Simulation summary

With MEAM (force field), we obtain for V₃Ni₂ (I4/mmm, #139) ([001] axis strained uniaxially by -1%) a cell volume per atom of 12.6 Å^3/atom.

Calculations on B₂CTe (I4̄2d, #122) with sX-LDA yield a cell volume per atom of 11.1 Å^3/atom.

With DFT (LDA), we obtain for ordered Mg₀.₇₅Zn₀.₂₅O (Pmmm, #47) ([010] axis strained uniaxially by -1%) a cell volume per atom of 9.1 Å^3/atom.

With DFT-PBEsol, we obtain for MoRu2Ni2 (I4mm) a cell volume per atom of 12.6 Å^3/atom.

With HSEsol, we obtain for HfZr₂NiRu₂ (I4mm, #107) a cell volume per atom of 16.4 Å^3/atom.

Calculations on Ga₂At₃ (I4₁/amd, #141) ((110) biaxial strain, ε = -1.5%) with DFT-r2SCAN yield a cell volume per atom of 37.3 Å^3/atom.

With DFT-PBEsol, we obtain for zinc blende ZnS ((110) biaxial strain, ε = +1.6%) a cell volume per atom of 19.6 Å^3/atom. In the lab, unstrained ZnS (F-43m) shows a volume of 20.51 Å³/atom (diffraction).

Calculations on ZrPdNiAl (F4̄3m, #216) with DFT-HSE06 yield a cell volume per atom of 15.4 Å^3/atom.

With DFT-HSE06, we obtain for CaZnGe (P6₃/mmc, #194) a cell volume per atom of 22.0 Å^3/atom.

Calculations on WPd₂ (Immm, #71) with SevenNet-0 (machine-learned potential) yield a cell volume per atom of 15.2 Å^3/atom.

Calculations on Ta₂MoIr (Fm3̄m, #225) with mBEEF yield a cell volume per atom of 15.8 Å^3/atom.

With PET-MAD-S 1.6 (machine-learned potential), we obtain for BaSr₃SnGe₃ (Pmm2, #25) a cell volume per atom of 31.5 Å^3/atom.

With DFT-r2SCAN, we obtain for PdCuZn₄ (C2/m, #12) a cell volume per atom of 13.5 Å^3/atom.

With DFT-r2SCAN, we obtain for Zn₂Hg₄Se₅Te (P3m1, #156) a cell volume per atom of 28.2 Å^3/atom.

With PET-MAD-S 1.6 (machine-learned potential), we obtain for Ta2W4Mo (R-3m) (+0.8% uniaxial strain along [0001]) a cell volume per atom of 16.5 Å^3/atom.

Calculations on MgHg4STe4 (I-4m2) (-0.75% biaxial strain in the (001) plane) with N12 yield a cell volume per atom of 32.7 Å^3/atom.